We ran DFT (r2SCAN) on V3Mn3Sn2 (P-6m2) (remark: doubtful) and found that its magnetic moment is 0.71 Bohr magnetons per atom. When L10 PdNi (periodic 1/1 multilayer) is calculated with RPBE, the magnetic moment is 0.56 Bohr magnetons per atom. When W2ReMoSe8 (P-6m2) (2 + 2 superlattice) is calculated with PBE+D3(BJ), the magnetic moment is 0.03 Bohr magnetons per atom. When Co3Mn (Pmm2) is calculated with optB86b-vdW (remark: doubtful), the magnetic moment is 0.41 Bohr magnetons per atom. Experimentally, Co0.75Mn0.25 (alloy, Fm-3m) has a saturation moment per atom of 0.5 μB (magnetisation). We ran DFT (PBE) on Hg2Mn6CN (P4/mmm) and found that its magnetic moment is 1.87 Bohr magnetons per atom. We ran vdW-DF-cx on a 2D sheet of Bi2MnTe4 (parallel-stacked bilayer, Te on top of Bi) and found that its magnetic moment is 0.71 Bohr magnetons per atom. We ran DFT (PBE) on rutile vanadium(IV) oxide (P4_2/mnm) and found that its magnetic moment is 0.33 Bohr magnetons per atom. When CuCo (P4/mmm) (periodic 3/3 multilayer) is calculated with DFT (PBEsol), the magnetic moment is 0.84 Bohr magnetons per atom. We ran DFT (r2SCAN) on SnVSe2S2 (Pm) (periodic 1/1 multilayer) and found that its magnetic moment is 0.16 Bohr magnetons per atom. When MnFeB2 (Pmn2_1) is calculated with TPSS, the magnetic moment is 0.81 Bohr magnetons per atom. In experiments on MnFeB2 (alloy, Pnma), the saturation moment per atom is 0.6816 μB (magnetometry). When MnCrN2F2 (Cmm2) (2 + 2 superlattice) is calculated with PBEsol+U, the magnetic moment is 0.83 Bohr magnetons per atom. When PdCuNi2Co2 (P3m1) (periodic 1/1 multilayer) is calculated with DFT (r2SCAN), the magnetic moment is 0.92 Bohr magnetons per atom. When PtNiCo2Ge2Si2 (Pmm2) (periodic 1/1 multilayer) is calculated with optB88-vdW, the magnetic moment is 0.05 Bohr magnetons per atom. When Co2WMoTa4 (P4/mmm) (periodic 1/1 multilayer) is calculated with DFT (LDA), the magnetic moment is 0.18 Bohr magnetons per atom. When Co2CaSrO4 (P4/mmm) (periodic 1/1 multilayer) is calculated with WC, the magnetic moment is 0.52 Bohr magnetons per atom. We ran DFT (r2SCAN) on Co6AgIr (P-6m2) (1 + 1 superlattice) and found that its magnetic moment is 1.49 Bohr magnetons per atom.